Computed values

PBEsol predicts that scandium cobalt carbide (Sc3CoC4) [Immm] (+1.5% (001) biaxial strain) has a volume of 11 Å³ per atom. In experiments on unstrained Sc3CoC4 (Immm), the volume is 11.11 Å³/atom (293 K, diffraction).
LDA gives gallium aluminum nitride (Ga2AlN3) [Immm] (uniaxially strained by -1% along [100]) an energy relative to the unstrained cell of 1.308 meV/atom and a uniaxial stress, positive in tension of -4.767 GPa.
LDA predicts that ordered Ba0.5Ca0.5ZrO3 [Amm2] (in the BaSrZr2O6 lattice) has a mean electron effective mass of 0.80 electron masses.
r2SCAN predicts that lead germanide (PbGe) [P63mc] (-0.75% (11-20) biaxial strain) has a lattice constant a of 4.449 Å, a lattice constant c of 7.299 Å, a density of 7.380 g/cm³, a mean distance to the nearest neighbour of 2.728 Å, a shortest distance from Pb to its first shell of neighbours of 2.728 Å and a longest distance from Pb to its first shell of neighbours of 2.743 Å.
LDA predicts that Ti6GaSb [P-6m2] (at 2.5 GPa) has a calculated band gap of 0.0 eV.
PBE predicts that ScBiO3 [P63/mmc] has a volume of 16 Å³ per atom. Experimentally, ScBiO3 (C2) has a volume of 13.73 Å³/atom (diffraction).
PBEsol predicts that GeCSe4 [C2/m] has a longest distance from Se to its first shell of neighbours of 2.607 Å.
LDA predicts that Ti2C [Fd-3m] (+3% biaxial strain in the (001) plane) has a calculated band gap of 0.0 eV.
r2SCAN gives lead zirconium niobium oxide (Pb2ZrNbO6) [P4/mmm] (-1% (001) biaxial strain) a volume of 14 Å³ per atom.
r2SCAN gives a two-dimensional crystal of WReS2Se2 a density of states within about 0.2 eV of the Fermi level of 0.481 states/eV per atom.
HSE06@PBE predicts that B2 TlCl has a calculated smallest direct gap of 2.576 eV. In the lab, it shows a smallest direct gap of 3.41 eV (CsCl structure, 4.2 K, X6+ to X6-).
r2SCAN predicts that titanium molybdenum silicide (TiMoSi4) [Amm2] has a volume of 14 Å³ per atom.
HSE06 predicts that SbSeS [C2/m] has a calculated smallest direct gap of 1.440 eV.
PBEsol predicts that a two-dimensional crystal of magnesium oxide (MgO) has a calculated band gap of 3.1 eV.
PW91 predicts that ordered AlAs0.5Sb0.5 [P3m1] has a mean electron effective mass of 0.11 electron masses.
LDA gives hafnium cobalt nickel silicide (Hf2CoNiSi2) [R3m] (uniaxially strained by +1% along [0001]) a net magnetic moment of 0.0 μB per atom.